Simulation summary

[DFT-PBE] O2Si [C2, No. 5], -1% (001) biaxial strain: strain energy = 1.450 meV atom⁻¹, mean biaxial stress (tension positive) = -1.146 GPa
[r2SCAN+D3(BJ)] Ba3NAs [Pm-3m], +0.5% uniaxial strain along [111]: strain energy = 0.132 meV atom⁻¹, uniaxial stress (+ tensile, − compressive) = 0.311 GPa
[hybrid DFT (HSE06)] MoV3O8 [C2/m]: maximum local spin moment = 1.707 Bohr magnetons
[DFT-PBEsol] AsBiCa4 [I4mm, No. 107], under 0.5 GPa pressure (remark: without LO-TO splitting): highest Γ-point phonon frequency = 231 cm-1
[PET-OMat-S (machine-learned potential)] IrRuSi4 [R-3m, No. 166] (remark: doubtful: it relaxed to a cell whose proportions differ from the given one's by over 8%): stiffness matrix element C44 = 41.77 GPa
[DFT-PBEsol] NbSn2 [Fddd, No. 70], -2.4% [001] uniaxial strain: unit cell dimension a = 5.661 Å, b-axis length = 9.878 Å, c lattice constant = 18.60 Å, ρ = 8.438 g/cc, mean nearest-neighbour (NN) spacing = 2.856 Å, d_min(Nb–first shell) = 2.813 Å [experimental value: NbSn2 (Fddd): a = 5.626, b = 9.874, c = 19.116 Å (diffraction, on the paper's own axes); unstrained NbSn2 (Fddd): density = 8.08 g/cm³]
[AM05] Mg3Na2Te4 [P-43m, No. 215]: bulk modulus B0 = 24 GPa
[MACE-MPA-0+D3(BJ) (machine-learned potential)] CaO2Zn [P-4m2, No. 115], -0.75% (001) biaxial strain: strain energy = 0.470 meV atom⁻¹, mean biaxial stress (tension positive) = -0.792 GPa